First-principles data

[PBE0] Ag2CeYSe4 (C2/m), (100) surface, 18.5 Å film: VBM depth below vacuum = 5.95 eV
[DFT (PBEsol)] SnOS(001) (P2₁3, cubic), 5.7-Å-thick slab: VBM depth below vacuum = 6.01 eV
[hybrid DFT (HSE06)] WSSe, neutral missing S atom in a sheet, 36-atom supercell (remark: doubtful): VBM depth below vacuum = 6.13 eV
[DFT (PBEsol)] Ga2NAs (R3m), (11-20) surface, 3.6 Å film: VBM depth below vacuum = 5.48 eV
[HSE06@PBE] Li₂GaAlO₄(010) (C2/m, monoclinic), 4.3-Å-thick slab: VBM depth below vacuum = 6.64 eV
[TPSS] Ga₃TeSe₂, atomically thin sheet: VBM depth below vacuum = 5.49 eV
[HSE06@PBE] alpha-GeS, atomically thin sheet, thickness 1 layer: VBM depth below vacuum = 5.27 eV; vs experimental value: GeS (orthorhombic (GeS-type, Pnma)): ionisation energy = 5.7 eV (photoemission)
[HSE06@PBE] TlGaTe₂(101) (I4/mcm, tetragonal), 5.3-Å-thick slab: VBM depth below vacuum = 5.11 eV
[DFT (PBEsol)] AlBP₂(112̄0) (P3m1, trigonal), 10.5-Å-thick slab: VBM depth below vacuum = 4.81 eV
[DFT-LDA] HfSSe, atomically thin sheet: VBM depth below vacuum = 5.89 eV
[DFT (PBEsol)] orthorhombic CsPbBr₃(010) (Pnma, orthorhombic), 4.5-Å-thick slab: VBM depth below vacuum = 6.34 eV; vs experimental value: CsPbBr3 (orthorhombic perovskite, Pnma): ionisation energy = 6.53 eV (film, UPS with fitted band onset)
[HSE06@PBE] ordered GaTe₀.₂₅Se₀.₇₅, atomically thin sheet (remark: doubtful): VBM depth below vacuum = 6.00 eV
[HSE06@PBE] chalcopyrite MgSiN₂(110) (I4̄2d, tetragonal), 11.4-Å-thick slab: VBM depth below vacuum = 6.24 eV
[rev-vdW-DF2] YAl2N3 (Cmc21), (110) surface, 5.0 Å film: VBM depth below vacuum = 3.73 eV
[DFT (PBEsol)] YVO4 (I41/amd), (100) surface, 7.1 Å film: VBM depth below vacuum = 7.36 eV
[PBE+D3] SnGe₂N₄(010) (P2₁/m, monoclinic), 8.1-Å-thick slab: VBM depth below vacuum = 5.86 eV
[DFT (PBE)] Ba₂LaNbO₆(010) (C2/m, monoclinic), 12.3-Å-thick slab: VBM depth below vacuum = 4.97 eV
[r2SCAN+rVV10] 3R-MoS₂, atomically thin sheet, thickness 1 layer: VBM depth below vacuum = 6.13 eV; vs experimental value: MoS2 (2H monolayer, P63/mmc): ionisation energy = 6.02 eV (monolayer, UPS)
[DFT (r2SCAN)] Cu₂GeTe₃(100) (Imm2, orthorhombic), 4.3-Å-thick slab: VBM depth below vacuum = 4.67 eV
[LAK] zinc-blende CdSe(110), 6.6-Å-thick slab: VBM depth below vacuum = 5.99 eV; vs experimental value: CdSe (phase not stated): ionisation energy = 6.62 eV (single crystal, (110) face, 1x1 surface)
[DFT (PBE)] YIn₂GaN₄(010) (Cm, monoclinic), 5.4-Å-thick slab: VBM depth below vacuum = 4.45 eV
[DFT (PBEsol)] MgCdZnTe₃(101̄0) (P6₃mc, hexagonal), 7.7-Å-thick slab: VBM depth below vacuum = 5.36 eV
[PBE+D4] BAlN₂(112̄0) (P3m1, trigonal), 5.7-Å-thick slab: VBM depth below vacuum = 5.07 eV
[HSE06@PBE] ordered Sn₀.₅Si₀.₅O₂(010) (Cmmm, orthorhombic), 12.9-Å-thick slab: VBM depth below vacuum = 8.60 eV